Calculated properties

## MoO$_3$ (Cmcm), ε_[100] = -1%, uniaxial
rev-vdW-DF2 results
volume: 12.7 Å³ per atom
measured: unstrained MoO3 (Pnma): volume = 12.69 Å³/atom (diffraction)

## TiPt$_2$CoGe$_2$ (P$\bar{6}$m2), at a pressure of 3 GPa
DFT (PBEsol) results
net moment: 0.13 μB per atom

## NbVN (P4/nmm)
DFT (PBEsol) results
remark: doubtful
elastic constant C11: 503.8 GPa

## PdPt$_4$ (C2/m), at a pressure of 4 GPa
EAM (force field) results
volume: 14.7 Å³ per atom

## LuLi$_6$Se$_8$ (Fm$\bar{3}$m)
HSE06 hybrid DFT results
volume: 29.6 Å³ per atom

## Cs$_2$PdF$_3$Cl (Amm2)
r2SCAN meta-GGA results
volume: 26.1 Å³ per atom

## CuAg$_4$ (Immm)
optB86b-vdW results
density of states within about 0.2 eV of the Fermi level: 0.258 states/eV per atom

## Mg$_2$LaTaO$_6$ (R$\bar{3}$)
HSE06+BSE results
remark: doubtful
binding energy of the lowest direct exciton: 1.267 eV
energy of the lowest bright exciton: 4.876 eV
onset of strong absorption (10 per μm): 4.752 eV
reflectance at 589 nm: 11.78 %
refractive index at 589 nm: 2.045

## Si$_4$CSn$_3$ (Pmm2), (001) in-plane biaxial strain of -1%
PET-MAD-S 1.6 (machine-learned potential) results
energy relative to the unstrained cell: 1.634 meV/atom
mean in-plane stress, positive in tension: -1.198 GPa

## LuMoO4 (C2/c)
vdW-DF results
density of states within about 0.4 eV of the Fermi level: 0.272 states/eV per atom
spin polarisation near the Fermi level: 81.52 %
largest spin moment on one atom: 0.763 μB

## 3R-CuAlO$_2$, ε_[0001] = -1%, uniaxial
HSE06 hybrid DFT results
remark: doubtful
hole mass (harmonic mean over directions): 2.874 m_e
measured: unstrained CuAlO2 (delafossite 3R, R-3m): hole mass = 0.9 m_e (single crystal, in the basal plane, 300 K, ARPES)

## AgP$_2$BiSe$_6$, two-dimensional structure
revTPSS results
remark: doubtful
ionization potential: 5.76 eV

## NbWAl$_6$ (Cmmm)
PET-OMAD-S (machine-learned potential) results
lowest optical phonon at the zone centre (negative if imaginary): -58.58 cm⁻¹

## NbV$_2$S$_2$Se$_4$ (P3m1), spin-restricted
rev-vdW-DF2 results
volume: 20.1 Å³ per atom

## antiperovskite Lu$_3$AlC
DFT (PBEsol) results
remark: without LO-TO splitting
top optical phonon: 377 cm⁻¹

## FeZnPb2O6 (R3), +1.5% uniaxial strain along [0001]
r2SCAN meta-GGA results
density of states within about 0.2 eV of the Fermi level: 0.175 states/eV per atom
spin polarisation near the Fermi level: -81.82 %
largest spin moment on one atom: 3.977 μB
energy relative to the unstrained cell: 1.105 meV/atom
uniaxial stress, positive in tension: 2.120 GPa

## Sc$_2$In$_3$YN$_6$ (P3m1)
HSE03 results
calculated band gap: 2.15 eV

## MoNi$_5$Si$_6$ (P4mm)
DFT (PBEsol) results
energy of formation: -0.49 eV per atom

## In$_2$Ga$_2$GeO$_8$ (C2/m), (001) in-plane biaxial strain of -3%
DFT (PBEsol) results
energy relative to the unstrained cell: 18.50 meV/atom
mean in-plane stress, positive in tension: -7.201 GPa

## WCo$_2$ (Fd$\bar{3}$m), spin-restricted
AM05 results
calculated band gap: 0.00 eV

## CsNaO8BrCl (R3m)
MN12-SX results
calculated smallest direct gap: 6.072 eV
median energy of the optical transitions: 14.04 eV

## CBrN (Imm2)
rVV10 results
hole mass (harmonic mean over directions): 1.352 m_e

## Li$_3$PSe$_4$ (Pmn2$_1$), (010) in-plane biaxial strain of -1.6%
PET-MAD-S 1.6+D3(BJ) (machine-learned potential) results
energy relative to the unstrained cell: 1.532 meV/atom
mean in-plane stress, positive in tension: -0.687 GPa

## Hf$_6$NO (P$\bar{3}$), under biaxial strain of +2% in the (0001) plane, other dimensions fixed
DFT (PBEsol) results
density of states within about 0.4 eV of the Fermi level: 0.572 states/eV per atom
energy relative to the unstrained cell: 15.07 meV/atom
mean in-plane stress, positive in tension: 6.810 GPa